ordered In0.6Ga0.4P0.4As0.6 [R3m] | GGA-PBEsol (remark: doubtful: it includes the strain energy of another functional's geometry) | E_form -0.21 eV per atom
ordered LiTa0.5Nb0.5O3 [Pmm2] | GGA-PBE | theoretical density 4.999 g/cm³ | average nearest-neighbor distance ⟨dNN⟩ 1.939 Å | lattice parameter a 3.941 Å | unit cell dimension b 7.883 Å | c-axis length 4.103 Å | average distance from the Li site to its 12 nearest neighbors 2.708 Å
4H-Ge | DFT-LDA | second-order elastic constant C44 46.20 GPa | polycrystalline Poisson's ratio ν (Hill average) 0.205 | Vickers hardness HV from an empirical formula 8.125 GPa | aggregate compressional wave velocity VP 5.119 km/s | shear sound speed (polycrystalline) 3.119 km/s | Debye temperature from elastic constants 367.1 K; vs lab value: Ge (Fd-3m): Poisson's ratio = 0.207 (isotropic average of measured elastic constants), microindentation hardness = 7.644 GPa, longitudinal speed of sound = 5400 m/s, transverse speed of sound = 3.18 km/s (298 K, quasi-isotropic), Debye temperature = 360 K (approximate value)
ordered Mg0.25Zn0.75O [P3m1], -1% uniaxial strain along [0001] | GGA-PBE (remark: without LO-TO splitting) | highest optical phonon frequency at Γ 571 cm⁻¹
Cs2AgBiBr6 [Fm-3m], -2.4% biaxial strain in the (001) plane | PET-MAD-S 1.6 (machine-learned potential) | average volume per atom 35.3 Å3/atom
Zr4AlIn [P-6m2] | GGA-PBE (remark: doubtful: it includes the strain energy of another functional's geometry) | E_form -0.29 eV per atom
ordered Cd0.5Zn0.5Ge2O5 [Amm2] | GGA-PBEsol | CBM effective mass 0.21 m_e
AlCo [P-6m2] | GGA-PBE | E_form -0.34 eV per atom; vs lab value: AlCo (Pm-3m): formation enthalpy = -110 kJ/mol (thermochemical measurement)
MgLi4 [C2/m] | MEAM (force field) | average volume per atom 21.3 Å3/atom
MgZnSe2 [P3m1] | r²SCAN | average volume per atom 24.5 Å3/atom
AgCo [P-6m2] | LAK (remark: doubtful: it includes the strain energy of another functional's geometry) | E_form 0.50 eV per atom
NbV5C3N3 [P3m1] | r²SCAN | density of electronic states g(E) within roughly 0.4 eV on either side of the Fermi level 0.522 states/eV per atom